First-principles data

| formula | space group | method | result | experimental value |
|---|---|---|---|---|
| MnP-type PtSi | - | DFT (PBEsol) | lattice constant a 5.559 Å; b-axis length 3.624 Å; unit-cell parameter c 5.911 Å | a = 5.61, b = 3.6, c = 5.95 Å (powder, X-ray diffraction, on the paper's own axes) |
| HfCoNiSi2 | I-4m2 | SevenNet-l3i5 (machine-learned potential) | stiffness matrix element C44 62.38 GPa | - |